With PET-OMAD-S (machine-learned potential), we obtain for Sr₄GeSe₅ (I4) a wavenumber of the lowest-lying optical phonon at the Brillouin zone centre (negative if imaginary) of 51.29 cm⁻¹.

Calculations on MgIn₂SnAs₄ (I4̄2m) with DFT (LDA) yield a cell volume per atom of 28 Å3/atom.

Calculations on LaCoC₂ (Amm2) with DFT-PBEsol yield a cell volume per atom of 13 Å3/atom.

Calculations on KRbTl₂O₂ (Cm) (under biaxial strain of -2.4% in the (010) plane, other dimensions fixed) with DFT (r2SCAN) yield an E_strained − E_unstrained of 5.340 meV per atom and a half-trace of the in-plane stress tensor (compression negative) of -1.537 GPa.

Calculations on InB₃Sb₄ (R3m) (at 10 GPa) with SCAN+rVV10 yield a mean density of states in a window of roughly ±0.2 eV centred on EF of 0.262 states/eV per atom.

With DFT (r2SCAN), we obtain for LaPd₅P (P4/mmm) a cell volume per atom of 17 Å3/atom.

Calculations on YScGa2O4Se2 (I4mm) with hybrid DFT (HSE06) (remark: doubtful: it includes the strain energy of another functional's geometry) yield a mixing energy relative to YGaO₂Se and ScGaO₂Se in the P4mm structure of -0.765 meV per atom.

With hybrid DFT (HSE06), we obtain for CuScCl₄ (I4̄) a calculated band gap Eg of 4.0 eV.

With HISS, we obtain for hexagonal YSi₂ (uniaxial strain ∥ [11̄00]: +2.4%) (remark: doubtful) an E_strained − E_unstrained of -3.364 meV per atom.

With DFT-PBEsol, we obtain for CuAuZnGeS₄ (I4̄) an elastic constant C44 of 26.99 GPa, an ω_max(Γ) of the simulation cell of 345.4 cm⁻¹, a νH of 0.362, a vL (polycrystal) of 4.519 km s⁻¹, a transverse acoustic velocity vT in polycrystalline form of 2.100 km s⁻¹ and a θD from the mean sound velocity of 262.0 K.

Calculations on ZnAl2SnN4 (I-42m) with BEEF-vdW (remark: doubtful) yield a directionally averaged hole effective mass (harmonic mean) of 0.441 m_e.

Calculations on AlPbP (P3m1) with PET-OMat-S (machine-learned potential) yield an elastic constant C11 of 85.78 GPa, an elastic constant C12 of 35.12 GPa, an elastic constant C13 of 34.47 GPa, an elastic constant C33 of 85.26 GPa and an elastic constant C44 of -3.04 GPa.

Calculations on Ti₂ZnN MAX phase with DFT (LDA) yield a mean density of states in a window of roughly ±0.2 eV centred on EF of 0.545 states/eV per atom.

Calculations on Co₃Ga₂Ge₂ (Immm) with DFT-PBEsol yield a wavenumber of the lowest-lying optical phonon at the Brillouin zone centre (negative if imaginary) of 95.31 cm⁻¹.

With DFT (LDA), we obtain for full-Heusler MnCo₂Al a cell volume per atom of 11 Å3/atom.

Calculations on TlHHfF6 (P1) with HSE12 yield a calculated band gap Eg of 7.3 eV.

Calculations on CoNi₅ (P4/mmm) (uniaxial strain ∥ [110]: +1.6%) with DFT-PBEsol yield a magnetization M of 0.8 μB/atom.

Calculations on ScGa₂ (P2₁/m) with MS-PBEl yield a mean density of states in a window of roughly ±0.4 eV centred on EF of 0.556 states/eV per atom.

With MACE-MPA-0 (machine-learned potential), we obtain for CuHg₂InTe₄ (Cm) (ε_biax = +3.6% in the (010) plane) an E_strained − E_unstrained of 16.32 meV per atom and a half-trace of the in-plane stress tensor (compression negative) of 2.094 GPa.

With MACE-MPA-0 (machine-learned potential), we obtain for FeIrSi₂ (P4/mmm) (remark: doubtful: it relaxed to a cell whose proportions differ from the given one's by over 8%) a wavenumber of the lowest-lying optical phonon at the Brillouin zone centre (negative if imaginary) of 64.03 cm⁻¹.

With DFT-PBEsol, we obtain for Cu₂Au₂SnPbO₄ (C2) a θD from the mean sound velocity of 180.4 K.

Measurements on unstrained InSe (layered bulk crystal, polytype not specified, R3m) find a band gap of 1.35 eV (optical transmission). Calculations on InSe (C2/m) (ε_biax = -1.5% in the (100) plane) with rVV10 (remark: doubtful: it relaxed to a cell whose proportions differ from the given one's by over 8%) yield a calculated band gap Eg of 0.4 eV.

With DFT-PBEsol, we obtain for Ag₂AcScSe₄ (P2/m) an E_f of -1.1 eV atom⁻¹.

Calculations on ZrSi₂C₃ (P3m1) with TASK (remark: doubtful) yield a directionally averaged hole effective mass (harmonic mean) of 2.295 m_e.

With DFT (r2SCAN), we obtain for Cs4K2Rb2SeS3 (Fmm2) a cell volume per atom of 42 Å3/atom.

Calculations on BeZn₃Te₄ (I4̄2m) (ε_biax = -1% in the (001) plane) with OFR2 yield an E_strained − E_unstrained of 1.938 meV per atom and a half-trace of the in-plane stress tensor (compression negative) of -0.799 GPa.

As measured, CdAl2Se4 (I-4) has a band gap of 3.07 eV (single crystal, 85 K, transmittance and reflectance). With hybrid DFT (HSE06), we obtain for CdAl2Se4 (I-42m) a calculated band gap Eg of 2.7 eV.

Calculations on PdO₂ (P6₃mc) (ε_biax = +1% in the (0001) plane) with r2SCAN+D3(BJ) yield an E_strained − E_unstrained of 2.555 meV per atom and a half-trace of the in-plane stress tensor (compression negative) of 3.730 GPa.

With HSE12, we obtain for SnGe₂ (P3̄m1) (under biaxial strain of +1% in the (0001) plane, other dimensions fixed) a mean density of states in a window of roughly ±0.2 eV centred on EF of 0.024 states/eV per atom, an E_strained − E_unstrained of 2.543 meV per atom and a half-trace of the in-plane stress tensor (compression negative) of 1.476 GPa.

With DFT (r2SCAN), we obtain for YCo₂Ge₂ (I4/mmm) (under biaxial strain of +3% in the (001) plane, other dimensions fixed) a mean density of states in a window of roughly ±0.2 eV centred on EF of 0.719 states/eV per atom, an E_strained − E_unstrained of 26.57 meV per atom and a half-trace of the in-plane stress tensor (compression negative) of 8.362 GPa.

Calculations on InAlPSb (P222₁) with MACE-MPA-0 (machine-learned potential) (remark: without LO-TO splitting) yield a highest-frequency Γ mode without LO–TO splitting of 357 cm⁻¹.

Calculations on PbCd5Te2S4 (P1) with DFT (LDA) yield a CBM effective mass of 0.23 m_e.